{"formula": "NiWO4", "sg": "P2/c", "measured": "volume = 10.65 Å³/atom (diffraction)", "xc": "r²SCAN", "volume [Å³/atom]": 10.6}
{"formula": "Ca2NBr", "sg": "R-3m", "xc": "r²SCAN+rVV10", "net magnetic moment [μB/atom]": 0.00}
{"formula": "ordered Cs0.5K0.5SnI3", "sg": "R3", "xc": "r²SCAN+rVV10", "density [g/cm³]": 4.28, "cohesive energy [eV/atom]": 2.71}
{"formula": "Si2I2Br3", "sg": "P-1", "xc": "HSE", "calculated least direct gap [eV]": 3.23}
{"formula": "MgFe2As", "sg": "Cmcm", "xc": "r²SCAN", "remark": "the magnetic order is undecided", "net magnetic moment [μB/atom]": 1.30}
{"formula": "K5Co2F12", "sg": "C2/m", "xc": "r²SCAN+U", "volume [Å³/atom]": 15.8}
{"formula": "CsScBr3", "sg": "P63/mmc", "xc": "r²SCAN+rVV10", "volume [Å³/atom]": 31.8}
{"formula": "InAlCm2O6", "sg": "P21/c", "xc": "HSE", "calculated band gap [eV]": 4.91}
{"formula": "Fe2Mo3O12", "sg": "Imm2", "measured": "Fe2Mo3O12 (P21/c): ordered moment = 4.34 μB (for Fe, neutron diffraction)", "xc": "r²SCAN+U", "largest atomic moment [μB]": 4.01, "magnetisation [T]": 0.00, "lead of parallel spins over the best other order [meV per magnetic atom]": -4}
{"formula": "KCaSiB7", "sg": "Pmc21", "xc": "r²SCAN", "bulk modulus [GPa]": 122}
{"formula": "AlB4O6N", "sg": "F-43m", "xc": "HSE", "bulk modulus in HSE06 [GPa]": 282, "shear modulus in HSE06 [GPa]": 210, "Young's modulus in HSE06 [GPa]": 505}
{"formula": "ordered Ga0.75Al1.25O3", "sg": "R3", "xc": "r²SCAN", "net magnetic moment [μB/atom]": 0.00}
{"formula": "RaCa2Bi2", "sg": "P-3m1", "xc": "r²SCAN with spin-orbit coupling", "spin splitting at the valence edge in r2SCAN [meV]": 0.000, "Rashba coefficient of the valence edge in r2SCAN [eV Å]": 0.00, "spin splitting at the conduction edge in r2SCAN [meV]": 0.000, "Rashba coefficient of the conduction edge in r2SCAN [eV Å]": 0.00, "valley splitting of the valence edge in r2SCAN [meV]": 0.000}
{"formula": "NbS", "sg": "P63mc", "xc": "GGA-PBE", "density [g/cm³]": 6.55, "energy above competing phases [meV/atom]": 49, "cohesive energy [eV/atom]": 5.99, "states at Fermi level [per eV per atom]": 0.59}
{"formula": "TlBa2NbO6", "sg": "R-3", "xc": "HSE06, of the electrons alone, at long wavelengths", "refractive index": 2.168, "birefringence": 0.011}
{"formula": "RbBiS2", "sg": "R-3m", "measured": "band gap = 1.36 eV (300 K, thermal gap)", "xc": "HSE", "calculated band gap [eV]": 2.05}
{"formula": "CsSc(SH)4", "sg": "I-4", "xc": "G0W0 with the Bethe-Salpeter equation (from r²SCAN)", "remark": "estimated for the indirect exciton, with the direct one at 4.53 eV", "calculated optical gap by G0W0 and the Bethe-Salpeter equation [eV]": 4.33}
{"formula": "Pb2Fe(CN)6", "sg": "P-3", "xc": "r²SCAN", "net magnetic moment [μB/atom]": 0.00}
{"formula": "LiEuAs", "sg": "P-6m2", "xc": "r²SCAN+rVV10", "formation energy [eV/atom]": -1.18}
{"formula": "sulvanite (Cu3VS4)", "measured": "band gap = 1.55 eV (powder, optical spectroscopy)", "xc": "DD-r²SCANH with spin-orbit coupling", "calculated band gap [eV]": 2.14}
{"formula": "LiTi2O4 spinel", "xc": "r²SCAN", "density [g/cm³]": 3.75, "energy above competing phases [meV/atom]": -17, "cohesive energy [eV/atom]": 6.29, "states at Fermi level [per eV per atom]": 0.28}
{"formula": "TcBr4", "sg": "I4/mmm", "xc": "r²SCAN+rVV10", "net magnetic moment [μB/atom]": 0.60}
{"formula": "GdPt9", "sg": "R-3m", "xc": "GGA-PBE", "calculated band gap [eV]": 0.00}
{"formula": "LiCo2CrO4", "sg": "C2/m", "case": "element: Cr", "xc": "PBEsol+U+V", "mean U by linear response [eV]": 6.32, "mean V to the ligands by linear response [eV]": 0.97, "d share of the valence-band top by PBEsol+U+V [%]": 17}
{"formula": "Li4Cr3MoO8", "sg": "R-3m", "xc": "HSE", "largest atomic moment [μB]": 2.43, "magnetisation [T]": 0.49, "lead of parallel spins over the best other order [meV per magnetic atom]": -124}
{"formula": "Ca3Ni2Cu2Si4", "sg": "Immm", "xc": "r²SCAN", "density [g/cm³]": 4.10, "cohesive energy [eV/atom]": 4.36, "states at Fermi level [per eV per atom]": 0.46}
{"formula": "spinel LiCr2O4", "xc": "r²SCAN", "largest atomic moment [μB]": 2.13, "magnetisation [T]": 0.85, "size of the spin polarisation at Fermi level [%]": 100}
{"formula": "BaSrFe2O5", "sg": "I222", "xc": "r²SCAN+rVV10", "net magnetic moment [μB/atom]": 0.00}
{"formula": "LiMo3Te3", "sg": "P63/m", "xc": "r²SCAN", "volume [Å³/atom]": 26.4}
{"formula": "Ce2Au2ZnGe", "sg": "Pmc21", "xc": "the free ion's multiplets", "free f ion's effective moment at 300 K [μB]": 2.6}
{"formula": "Na3SbS3", "sg": "R3m", "xc": "GGA-PBE", "volume [Å³/atom]": 28.3}
{"formula": "NaSi2BO6", "sg": "P-1", "xc": "r²SCAN", "calculated least direct gap [eV]": 6.37}